Simulation summary

According to HSE06@PBE, GeSi₅C₆ in P3m1 ((0001) in-plane biaxial strain of -3%) has a calculated lowest direct band-gap energy E_dir of 4.108 eV.

At the PBE+D3(BJ) level, zinc-blende AlN shows a calculated lowest direct band-gap energy E_dir of 4.006 eV. Experimentally, AlN (F-43m) has a smallest direct gap of 5.93 eV (film, spectroscopic ellipsometry).